{"compound": "monoclinic LaO2PbY", "space_group": "#12", "method": "r2SCAN+rVV10", "density [g cm⁻³]": 7.09, "formation energy ΔEcp relative to the most competing phases [meV per atom]": 12, "cohesive energy per atom [eV per atom]": 6.30, "D(EF) [per eV per atom]": 0.31}
{"compound": "triclinic lithium tungstate", "space_group": "#2", "system": "window: 700 1400", "method": "DFT (PBEsol)", "remark": "with a line 82% as strong at 834 cm⁻¹", "phonon frequency ω of the strongest Raman-active mode with 700 < ω < 1400 cm⁻¹ [cm-1]": 748}
{"compound": "Cs3Rh6Bi2As4", "space_group": "I4/mmm", "method": "DFT (r2SCAN)", "minimum directional plasma frequency [eV]": 1.08, "largest plasma energy ħω_p along any direction [eV]": 3.65, "product of bulk resistivity and electron mean free path [10⁻¹⁶ Ω m²]": 30.2, "highest ρλ among the transport axes [10⁻¹⁶ Ω m²]": 228.2, "r.m.s. velocity on the Fermi surface [10⁵ m/s]": 5.57, "intermediate plasma frequency ωp normalized to the smallest ωp": 3.4}
{"compound": "Rh2Sn", "space_group": "Pnma", "method": "DFT (r2SCAN)", "remark": "the magnetic order is undecided", "magnetic moment [μ_B/atom]": 0.11}
{"compound": "tetragonal antimony sulfochloride", "space_group": "#129", "method": "r2SCAN+D4", "magnetic moment [μ_B/atom]": 0.00}
{"compound": "Ti3Rh", "space_group": "Pm-3n", "method": "r2SCAN+rVV10", "density [g cm⁻³]": 6.56, "cohesive energy per atom [eV per atom]": 5.56, "D(EF) [per eV per atom]": 0.963}
{"compound": "Sr3CaPt", "space_group": "Pm-3m", "method": "DFT (r2SCAN)", "mean atomic volume [Å3/atom]": 43.1}
{"compound": "monoclinic aluminum tantalate", "space_group": "#13", "method": "DFT (PBEsol)", "mean atomic volume [Å3/atom]": 10.0, "measured": "AlTaO4 (C2/m): volume = 11.73 Å³/atom (diffraction)"}